Task: estimate the r²SCAN result for MoW3O12 [#8] (P = 5 GPa) (remark: doubtful).
Answer: calculated direct band gap 1.460 eV

Q: What does HSE06@PBE give for mercuric sulfate [#31]?
A: The calculated direct band gap is 3.583 eV.

Q: What does GW (G0W0@PBE) give for boron nitride [#194]?
A: The calculated direct band gap is 5.264 eV.
As measured, BN (hexagonal (layered), P63/mmc) has a smallest direct gap of 6.42 eV (film, 300 K, photocurrent excitation spectroscopy).

Q: What does HSE give for half-Heusler BiNiSc [#216]?
A: The calculated direct band gap is 1.364 eV.